Computed values

Calculations on ruthenium iridium oxide (RuIrO₄) (P2₁/c) with PBEsol yield a formation energy from the elements of -0.98 eV/atom.
As measured, unstrained BaZrO3 (cubic perovskite, Pm-3m) has a smallest direct gap of 4.86 eV (UV-visible transmittance). Calculations on cubic perovskite BaZrO₃ (+3% biaxial strain in the (001) plane) with HSE06 yield a calculated direct band gap of 4.642 eV.
Calculations on MgSiPAs (R3m) (+3% biaxial strain in the (0001) plane, other dimensions held) with PBEsol yield an average nearest-neighbor distance of 2.383 angstrom, a shortest P–neighbor distance in the first coordination shell of 2.473 angstrom and a maximum distance from P to its first-shell neighbors of 2.629 angstrom.
With r²SCAN, we obtain for Nb3CN2 (C2/m) (+2.4% uniaxial strain along [001]) a unit-cell parameter a of 16.26 angstrom, a b of 3.111 angstrom, a c-axis lattice parameter of 5.578 angstrom, a density of 7.988 g/cm3, an average nearest-neighbor distance of 2.193 angstrom and a shortest C–neighbor distance in the first coordination shell of 2.178 angstrom.
With PBEsol, we obtain for the Fe-Co-Pd-Ni compound FeCoPdNi (Pmmm) a unit-cell parameter a of 3.567 angstrom, a b of 3.585 angstrom, a c-axis lattice parameter of 3.691 angstrom, a density of 9.850 g/cm3 and an average nearest-neighbor distance of 2.528 angstrom.
With vdW-DF-cx, we obtain for vanadium tantalum selenide (VTaSe₄) (P6̄m2) (spins ferromagnetic) (remark: doubtful: it includes the strain energy of another functional's geometry) a formation energy from the elements of -0.79 eV/atom.
Calculations on an atomically thin sheet of indium gallium selenide (In₂GaSe₄) (+3% biaxial strain in its plane) with PBEsol (remark: doubtful) yield an electron work function of 4.20 eV.
With PBE+U, we obtain for yttrium erbium iron oxide (YErFe₂O₆) (Pmc2₁) a unit-cell parameter a of 7.685 angstrom, a b of 5.301 angstrom and a c-axis lattice parameter of 5.619 angstrom.
Calculations on Cd4HgTe5 (Imm2) with LDA (remark: without LO-TO splitting) yield a highest-frequency Γ mode without LO–TO splitting of 170 cm^-1.
With PBEsol, we obtain for Ga (I4̄3d) (+3% uniaxial strain along [110]) an electronic density of states near the Fermi level (within about 0.2 eV) of 0.437 states/eV per atom.
With rVV10, we obtain for lead chromium telluride (Pb₂Cr₂Te₅) (P3̄m1) a density of 7.162 g/cm3, an average nearest-neighbor distance of 2.946 angstrom, a unit-cell parameter a of 4.208 angstrom, a c-axis lattice parameter of 17.48 angstrom and an avg. NN distance at the Cr site (6 neighbors) of 2.822 angstrom.
Calculations on B3N2As (P63/mmc) (on the lattice of B3N2P) with HSE06 yield a calculated band-gap energy of 0.25 eV.
Calculations on the Pt-Co-Ni compound PtCo₂Ni (P3m1) (-2.4% uniaxial strain along [1-100], other dimensions held) with PBE yield an electronic density of states near the Fermi level (within about 0.2 eV) of 0.837 states/eV per atom, a mean magnitude of the group velocity on the Fermi surface of 3.702 10⁵ m/s, a degree of spin polarisation around E_F of -59.05 % and a largest atomic spin magnetic moment of 1.791 μB.
With MACE-MPA-0 (machine-learned potential), we obtain for Nb5O12 (C2) (remark: doubtful: it relaxed to a cell whose proportions differ from the given one's by over 8%) a frequency of the lowest Γ-point optical mode (negative values denote imaginary frequencies) of 59.32 cm^-1.
Calculations on the Gd-Pt-Al compound GdPt₂Al₃ (P6/mmm) with PBE+U yield a largest atomic spin magnetic moment of 6.920 μB.
Calculations on Lu₂AsN₂ (I4/mmm) (at 2 GPa) with r²SCAN (remark: doubtful) yield an electronic density of states near the Fermi level (within about 0.2 eV) of 0.391 states/eV per atom.
With PBEsol, we obtain for CoNi3O4 (P2/m) (+1.5% uniaxial strain along [100], other dimensions held) an average nearest-neighbor distance of 2.065 angstrom, a shortest O–neighbor distance in the first coordination shell of 2.064 angstrom and a maximum distance from O to its first-shell neighbors of 2.108 angstrom.
Experimentally, unstrained TiO2 (anatase, I41/amd) has a band gap of 3.2 eV. With PBE, we obtain for anatase TiO₂ (+2.4% biaxial strain in the (001) plane, other dimensions held) a calculated band-gap energy of 1.98 eV.
With PBE+D3(BJ), we obtain for SnSiO₄ (C2) (-1.2% biaxial strain in the (010) plane) a mean biaxial stress (tension positive) of -0.648 GPa.
Calculations on cesium potassium iodide (CsKI₂) (P3̄m1) with PBEsol yield a frequency of the lowest Γ-point optical mode (negative values denote imaginary frequencies) of 48.75 cm^-1.
With PBEsol, we obtain for scandium indium yttrium nitride (Sc₄In₃YN₈) (Pm) (-1.6% biaxial strain in the (001) plane) a cell volume per atom of 11.8 Å3/atom.
With WC, we obtain for platinum nickel silicide (PtNiSi₂) (Pmn2₁) (+1.6% biaxial strain in the (100) plane) an electronic density of states near the Fermi level (within about 0.2 eV) of 0.320 states/eV per atom.
With r²SCAN0, we obtain for ScGe₂SbSe₅ (P3m1) a calculated band-gap energy of 1.64 eV.
With PBE, we obtain for the W-Mo compound WMo (Cmmm) an electronic density of states near the Fermi level (within about 0.2 eV) of 0.536 states/eV per atom.
Calculations on the Ba-Sr-Sn compound BaSrSn₆ (Fm3̄m) with PET-MAD-S 1.6 (machine-learned potential) yield a frequency of the lowest Γ-point optical mode (negative values denote imaginary frequencies) of -81.89 cm^-1.
With PBE, we obtain for the Ir-Sn compound Ir₅Sn₇ (I4mm) (-4.5% biaxial strain in the (001) plane, other dimensions held) an average nearest-neighbor distance of 2.584 angstrom, a shortest Sn–neighbor distance in the first coordination shell of 2.537 angstrom and a maximum distance from Sn to its first-shell neighbors of 3.278 angstrom.
Calculations on Ti₂SiGe (Pmmm) with PBEsol yield a unit-cell parameter a of 3.624 angstrom, a b of 3.768 angstrom, a c-axis lattice parameter of 4.349 angstrom, a density of 5.494 g/cm3 and an average nearest-neighbor distance of 2.614 angstrom.
Calculations on ScAlN2 (P-6m2) with PBE yield a directionally averaged hole effective mass (harmonic mean) of 0.379 m_0.
With PBE, we obtain for cotunnite (PbCl₂) (Pnma) (+2.25% biaxial strain in the (010) plane) a directionally averaged hole effective mass (harmonic mean) of 1.524 m_0, a ΔE vs. the undeformed cell of 2.024 meV atom⁻¹ and a mean biaxial stress (tension positive) of 0.478 GPa.
Calculations on GeSiO₄ (Cmmm) with PBE yield a unit-cell parameter a of 6.126 angstrom, a b of 6.202 angstrom, a c-axis lattice parameter of 2.801 angstrom, a density of 5.141 g/cm3 and an average nearest-neighbor distance of 1.823 angstrom.
Calculations on BiOBr (Pnma) (+2.25% biaxial strain in the (001) plane) with r²SCAN yield a maximum distance from Bi to its first-shell neighbors of 2.276 angstrom and a strain perpendicular to the (001) plane of -1.208 %.
Calculations on an atomically thin sheet of Zr₂Mo₂Te₃Se₅ with PBE yield an electronic density of states near the Fermi level (within about 0.2 eV) of 0.752 states/eV per atom.